Compound; Symmetry; System; Method; Calculated min. direct gap [eV]; experiment
orthorhombic ordered Ga0.8Al0.2As; Imm2; -; r²SCAN; 1.232; Ga0.8Al0.2As (alloy, F-43m): band gap = 1.76 eV (film, low temperature, -400 mV bias, photocurrent onset)
orthorhombic ordered Ga0.25Al0.75N; Pmn2_1; (100) facet, 7.8 Å film; PBE0@PBE; 4.463; Ga0.25Al0.75N (alloy, P63mc): band gap = 5.2 eV (film, doped, 295 K, photoluminescence)
wurtzite CdTe; P63mc; (11-20) surface, 14.0 Å film; HSE06@PBE; 1.910; CdTe (wurtzite, P63mc): band gap = 1.53 eV (nanostructure, micro-photoluminescence)
orthorhombic ordered Mg0.5Zn0.5O; Pmc2_1; (010) facet, 11.4 Å film; HSE06@PBE; 3.787; Mg0.5Zn0.5O (alloy, P63mc): band gap = 4.5 eV (film)
SnGeSb4Te8; P2/m; sheet, 1 layer; LDA; 0.761; -
hexagonal ordered InSe0.5S0.5; P6_3mc; sheet, 1 layer; LDA; 1.616; -
monoclinic Bi3SbTe6; Cm; sheet, 2 layers; PBE+D3(BJ); 0.535; -
trigonal Cd2AsCl; P3m1; (11-20) facet, 6.6 Å film; PBEsol; 0.982; -
Na2CoGaO4; C2/m; (010) surface, 5.9 Å film; HSE06; 3.019; -
rock-salt MgSe; Fm-3m; -; HSE06@PBE; 3.387; MgSe (zinc blende, F-43m): band gap = 4.05 eV (300 K)
rhombohedral ordered Mg0.2Cd0.4Zn0.4Te; R3m; -; HSE06; 1.708; -
tetragonal LiInO2; I4_1/amd; (001) facet, 4.6 Å film; HSE06@PBE; 2.625; -
BiSbBr6; C2; -; PBE+D3(BJ); 2.284; -
Li2ScInO4; I-4m2; -; HSE06; 5.047; -
trigonal SrBi2O6; P-31m; (11-20) facet, 8.4 Å film; r²SCAN; 1.248; -
rhombohedral ordered AlP0.4As0.6; R3m; -; r2SCAN+rVV10; 2.625; -